Calculated properties

## trigonal In6P3NSb2 (P3m1, No. 156)
PBEsol results
remark: without LO-TO splitting
highest zone-center phonon: 508 cm-1

## tetragonal baria (P42/mnm, No. 136)
PBEsol results
remark: without LO-TO splitting
highest zone-center phonon: 386 cm-1
measured: BaO (Fm-3m): highest zone-centre phonon = 146 cm⁻¹ (infrared TO mode)

## orthorhombic Sc4AsP2Te (Cmmm, No. 65)
HSE06 results
remark: without LO-TO splitting
highest zone-center phonon: 306 cm-1

## trigonal intermetallic BaLaPt2Bi2 (P-3m1, No. 164), using the BaLaNi2Bi2 cell parameters
PBEsol results
remark: without LO-TO splitting
highest zone-center phonon: 173 cm-1

## tetragonal lithium copper gallium selenide LiCuGa2Se4 (I-42m, No. 121), using the LiCuAl2Se4 cell parameters
r2SCAN results
remark: without LO-TO splitting
highest zone-center phonon: 387 cm-1

## orthorhombic ordered BeZnS0.5Te1.5 (Pmm2, No. 25)
PET-MAD-S 1.6 (machine-learned potential) results
remark: without LO-TO splitting
highest zone-center phonon: 509 cm-1

## hexagonal chromium carbide CrC2 (P6/mmm, No. 191)
r2SCAN results
remark: not the ground state; without LO-TO splitting
highest zone-center phonon: 1400 cm-1

## rhombohedral cadmium mercury zinc selenide Cd3HgZn3Se7 (R3m, No. 160)
PBEsol results
remark: without LO-TO splitting
highest zone-center phonon: 231 cm-1

## rhombohedral intermetallic Sc2ZnAl3 (R-3m, No. 166), (0001) plane strained biaxially by -0.75%
r2SCAN results
remark: without LO-TO splitting
highest zone-center phonon: 466 cm-1

## hexagonal PbSTe (P63mc, No. 186), using the SnSTe cell parameters
rVV10 results
remark: without LO-TO splitting
highest zone-center phonon: 196 cm-1

## monoclinic rubidium sodium indium iodide Rb2NaInI4 (P2/m, No. 10)
r2SCAN results
remark: without LO-TO splitting
highest zone-center phonon: 112 cm-1

## monoclinic ordered Mg0.25Cd0.5Hg0.25S (Pm, No. 6), +2.4% strain along [001], no Poisson relaxation
PBEsol results
remark: without LO-TO splitting
highest zone-center phonon: 318 cm-1

## monoclinic silver cadmium gallium selenide AgCdGaSe3 (Cm, No. 8)
r2SCAN results
remark: without LO-TO splitting
highest zone-center phonon: 265 cm-1

## PbCd2STe2 (P3m1)
r2SCAN results
remark: without LO-TO splitting
highest zone-center phonon: 237 cm-1

## tetragonal calcium dicarbide (P42/mnm, No. 136)
rVV10 results
remark: without LO-TO splitting
highest zone-center phonon: 1898 cm-1
measured: CaC2 (I4/mmm): highest zone-centre phonon = 1864 cm⁻¹ (powder, Raman at room temperature)

## monoclinic ordered In0.75Ga0.25Se0.75S0.25 (Cm, No. 8)
HSE06+D3(BJ) results
remark: without LO-TO splitting
highest zone-center phonon: 298 cm-1

## monoclinic HfNbSi2CGe3 (Cm, No. 8)
r2SCAN results
remark: without LO-TO splitting
highest zone-center phonon: 635 cm-1

## NaRbBi2O4 (C2)
PBEsol results
remark: without LO-TO splitting
highest zone-center phonon: 533 cm-1

## Hf2SnSb3 (P-4m2), +2.25% biaxial strain in the (100) plane
PET-OMAD-S (machine-learned potential) results
remark: without LO-TO splitting
highest zone-center phonon: 195 cm-1

## tetragonal intermetallic MoRu3Al2 (P4/mmm, No. 123), using the MoRu3Si2 cell parameters
PET-OMAD-S (machine-learned potential) results
remark: without LO-TO splitting
highest zone-center phonon: 367 cm-1

## SiSSe (Ima2), at 8 GPa
rVV10 results
remark: without LO-TO splitting
highest zone-center phonon: 578 cm-1

## Ta4MnCo (I422)
HSE06 results
remark: without LO-TO splitting
highest zone-center phonon: 360 cm-1

## tetragonal intermetallic Nb5Ru (P4/mmm, No. 123), +0.8% axial strain in the [100] direction
HSE06 results
remark: without LO-TO splitting
highest zone-center phonon: 253 cm-1

## rhombohedral ordered PbSe0.5Te0.5 (R3m, No. 160)
PBEsol results
remark: without LO-TO splitting
highest zone-center phonon: 155 cm-1

## trigonal ordered In0.5Ga0.5P0.5Sb0.5 (P3m1, No. 156), strained +4.5% in shear between [0001] and [1-100]
PBEsol results
remark: without LO-TO splitting
highest zone-center phonon: 327 cm-1

## trigonal HfTi2GeC4 (P3m1, No. 156)
SevenNet-0 (machine-learned potential) results
remark: doubtful: it relaxed to a cell whose proportions differ from the given one's by over 8%; without LO-TO splitting
highest zone-center phonon: 636 cm-1

## tetragonal InAl2P2Sb (I-4m2, No. 119)
PBEsol results
remark: without LO-TO splitting
highest zone-center phonon: 395 cm-1

## monoclinic barium arsenide BaAs3 (C2/m, No. 12), (001) plane strained biaxially by +1.6%
r2SCAN results
remark: without LO-TO splitting
highest zone-center phonon: 248 cm-1

## orthorhombic ordered Zn0.75Cd0.25S (Amm2, No. 38)
r2SCAN results
remark: without LO-TO splitting
highest zone-center phonon: 350 cm-1

## rhombohedral titanium indium sulfide Ti2InS (R3m, No. 160)
PET-MAD-S 1.6 (machine-learned potential) results
remark: without LO-TO splitting
highest zone-center phonon: 410 cm-1

## monoclinic cesium gold zirconium fluoride CsAuZrF6 (C2, No. 5), using the CsInZrF6 cell parameters
r2SCAN results
remark: without LO-TO splitting
highest zone-center phonon: 572 cm-1

## hexagonal zirconium molybdenum nitride ZrMo2N3 (P-6m2, No. 187)
PET-OMAD-S (machine-learned potential) results
remark: without LO-TO splitting
highest zone-center phonon: 612 cm-1